Computed values

According to r²SCAN, a (10-10) slab of hexagonal NaPt3Ga2 (P6/mmm, no. 191) has a surface energy per unit area of 1.3 J m-2.

According to r²SCAN, orthorhombic Y3BiO7 (Cmcm, no. 63) has a rigidity modulus of 83 GPa and a Young's modulus of 212 GPa.

At the r²SCAN level, cubic Zr3Zn3N (Fd-3m, no. 227) shows a magnetic moment of 0.0 μ_B/atom.

According to BSE on r2SCAN, rhombohedral NaSr3TaO6 (R-3c, no. 167) has a linear dichroism at the O 1s absorption edge of 0.434 Mb and a redshift of the first oxygen K-edge peak from the conduction band onset by the Bethe-Salpeter equation of 1.7 eV.

At the r2SCAN+U level, triclinic Pb2Mn2CrO9 (P-1, no. 2) (remark: without scattering by spins) shows a lattice thermal conductivity along the a axis at 300 K from the Boltzmann transport equation with r2SCAN+U of 2.61 W m⁻¹ K⁻¹, a κ_lat,b (300 K, BTE, r²SCAN+U) of 1.50 W m⁻¹ K⁻¹, a lattice thermal conductivity along the c axis at 300 K (BTE, r2SCAN+U) of 0.45 W m⁻¹ K⁻¹, a lattice thermal conductivity along the most conductive direction at 300 K (BTE, r2SCAN+U) of 2.62 W m⁻¹ K⁻¹ and a directionally averaged isotopically pure lattice thermal conductivity κ_lat at 300 K from the Boltzmann transport equation with r²SCAN+U of 1.48 W m⁻¹ K⁻¹.

At the HSE level, monoclinic Y2Si2O7 (P21/m, no. 11) shows a calculated min. direct gap of 7.18 eV and a calculated energy gap including spin-orbit interaction of 7.07 eV.

At the r2SCAN+rVV10 level, LN-type ZnSnO3 shows a formation energy from the elements of -1.8 eV per atom.

According to GGA-PBEsol, trigonal Th2AsN2 (P-3m1, no. 164) has a ρ_el-ph (T = 300 K, lowest-resistivity direction) of 123.37 uOhm cm, a resistivity anisotropy ρ_max/ρ_min of 2.44, an electron-phonon resistivity at 77 K in the Ziman approximation of 33.31 uOhm cm, a temperature coefficient of the phonon-limited resistivity at 300 K of 0.348 % per K, an electron mean free time in the Drude model at 300 K of 4.7 fs and a ħω_p (PBEsol) of 2.60 eV.

According to G0W0@r2SCAN, orthorhombic ordered Mg0.5Zn0.5S (Pna21, no. 33) (start: r²SCAN, carriers: holes) has a single-shot GW effective mass of holes in the lightest direction of 1.50 mₑ, a m_h* (G0W0, heaviest direction) of 1.74 mₑ, an assured hole density-of-states effective mass (G0W0) of 2.08 mₑ, a hole complexity factor (G0W0) of 1.4 and an assured N_v*K* for holes from single-shot GW of 1.4.

According to r2SCAN+U, trigonal BaCo2(AsO4)2 (P-3, no. 147) has a bulk modulus of 73 GPa.

At the r2SCAN+rVV10 level, the (301) surface of RbSr2BiO5 (P21/c) shows an E_vac − E_VBM of 4.5 eV.

At the r2SCAN, from the optical spectrum level, rhombohedral BiSc4Te3 (R-3m, no. 166) shows a Drude plasma frequency of 3.98 eV.

According to r2SCAN with the coupling to phonons, cubic RhSi2 (Fm-3m, no. 225) has a Sommerfeld coefficient γ (r2SCAN, SOC-corrected where applicable) of 4.54 mJ/(mol K²).

At the full matrix elements in PBEsol, on HSE06's bands level, trigonal Al2CS (P-3m1, no. 164) (carriers: holes) shows a μ_h from full matrix elements of 12 cm2/V·s.

At the r²SCAN level, tetragonal SrCu2Sb2 (I4/mmm, no. 139) shows a ρ of 6.61 g/cm³, an energy above the convex hull of competing phases of 49 meV per atom, an energy of cohesion of 3.39 eV per atom and a total density of states (TDOS) at E_F of 0.35 per eV per atom.

According to HSE, orthorhombic PbGa2O4 (Ama2, no. 40) has a formation energy from the elements of -1.7 eV per atom.

At the an optimally tuned hybrid with spin-orbit coupling level, rhombohedral Ba3(AsO4)2 (R-3m, no. 166) shows a calculated band-gap energy of 7.5 eV.

According to r²SCAN, monoclinic Hf8C3N4 (C2/m, no. 12) has a formation energy from the elements of -1.5 eV per atom.

At the r2SCAN, with independent particles level, tetragonal TbAuBi2 (P4/nmm, no. 129) shows a film k at 193 nm of 2.08, a Re(ñ) of the film at 193 nm of 1.22 and an absorber thickness for OD = 3 at λ = 193 nm of 53 nm.

According to AMSET without the carriers' screening of phonons (r2SCAN's bands fitted to HSE06's, with spin-orbit coupling), monoclinic Bi2OS2 (C2/m, no. 12) has an AMSET-calculated electron mobility μ_e at 600 K of 11 cm2/V·s, a (S²σ)_max (n-type, T = 600 K, AMSET) of 8.4 μW/(cm K²), an AMSET-predicted Seebeck coefficient α at 600 K for 10¹⁹ cm⁻³ electron doping of -385 uV/K, a maximum n-type thermoelectric figure of merit at 600 K for an assumed κ_L of 0.35, an AMSET-calculated n-type mobility at 600 K along the axis with the second-highest mobility of 4 cm2/V·s and an intrinsic electron–polar-phonon scattering rate at 600 K of 281.7 per ps.

At the r²SCAN level, orthorhombic OsTe2 (Pnnm, no. 58) shows a formation energy from the elements of -0.1 eV per atom.

According to r²SCAN, cubic Ba2GdWO6 (Fm-3m, no. 225) (remark: the magnetic order is undecided) has a maximum magnetic moment on an individual atom of 6.87 μ_B, a saturation magnetization of 0.61 T, a Fermi-level spin polarization magnitude of 87 % and an energy gain of the FM state over the most stable alternative spin configuration of 2 meV per magnetic atom.

According to r²SCAN, tetragonal SmMnSi (P4/nmm, no. 129) has a ρ of 6.38 g/cm³, an energy above the convex hull of competing phases of -56 meV per atom and a total density of states (TDOS) at E_F of 0.27 per eV per atom.

According to the Boltzmann equation for a metal (r2SCAN, scaled by Ziman's formula, with PBEsol's spin-orbit correction), orthorhombic CaIrSn2 (Cmcm, no. 63) has a ρ_ph(77 K) from Ziman's formula (r2SCAN, with any SOC correction) of 4.97 uOhm cm.

According to AMSET without the carriers' screening of phonons (r2SCAN's bands fitted to HSE06's, with spin-orbit coupling), Zn2SeS (P-4m2) has an AMSET-calculated hole mobility μ_h at 900 K of 8 cm2/V·s, a (S²σ)_max for hole doping (AMSET, T = 900 K) of 17.0 μW/(cm K²), a Seebeck coefficient calculated with AMSET at 900 K and a hole concentration of 10¹⁹ cm⁻³ of 490 uV/K, a peak p-type ZT at 900 K with an assumed lattice thermal conductivity of 0.77, an AMSET hole mobility along the second-best axis at 900 K of 8 cm2/V·s and a polar optical phonon scattering rate of holes in the pure crystal at 900 K of 251.7 per ps.

According to derived from AMSET without the carriers' screening of phonons (r2SCAN's bands fitted to HSE06's, with spin-orbit coupling), and from the phonons' Boltzmann equation (r2SCAN), tetragonal Cu2BeGeS4 (I-42m, no. 121) has a peak p-type ZT at 600 K with the lattice thermal conductivity scaled from 300 K of 0.219.

At the PBEsol, with independent particles level, hexagonal Ba3In (P63/m, no. 176) (gap: HSE06, wavelength: 365, period: 100, width: 30, height: 150) shows a Re(ñ) of the film at 365 nm of 1.13 and a film k at 365 nm of 2.37.

According to Boltzmann equation in r2SCAN, trigonal GaGeO3 (P-31m, no. 162) has a proportion of κ_L due to wave-like phonon tunnelling at 300 K (Boltzmann equation, r2SCAN) of 1.18 %, a κ_ph anisotropy ratio (max/min, 300 K, r2SCAN-BTE) of 2.01, a lattice thermal conductivity along the least conductive direction at 300 K (r2SCAN) of 21.6 W m⁻¹ K⁻¹, a ⟨Γ/ω⟩ (phonon BTE, r2SCAN, 300 K) of 0.94 % and a Tr(κ_L)/3 at 300 K from DFT (r2SCAN) and the Boltzmann transport equation of 36.20 W m⁻¹ K⁻¹.

At the Boltzmann equation in r2SCAN+rVV10 level, Sc2Se3 (Fddd) shows a coherence fraction κ_C/(κ_P + κ_C) at 300 K in vdW-corrected r2SCAN of 5.69 %, a κ_ph anisotropy ratio (max/min, 300 K, r2SCAN-BTE) of 1.09, a smallest eigenvalue of the κ_L tensor at 300 K (r2SCAN-BTE) of 4.37 W m⁻¹ K⁻¹, a mean relative phonon linewidth at 300 K (dispersion-corrected r2SCAN) of 1.3 % and a Tr(κ_L)/3 at 300 K from DFT (r2SCAN) and the Boltzmann transport equation of 4.60 W m⁻¹ K⁻¹.

According to r2SCAN+rVV10, monoclinic Ag2CdSnSe3S (Pc, no. 7) has an average volume per atom of 27 Å^3/atom.

At the r2SCAN+rVV10 level, rutile SnO2 (P42/mnm, no. 136) shows a rigidity modulus of 98 GPa and a Young's modulus of 256 GPa. In experiments on it, the shear modulus is 101 GPa (single crystal, Voigt-Reuss-Hill average of ultrasonic elastic constants) and the Young's modulus is 263 GPa (298 K).

At the HSE level, trigonal Mg2CdO3 (P-3m1, no. 164) shows a calculated band-gap energy of 3.7 eV.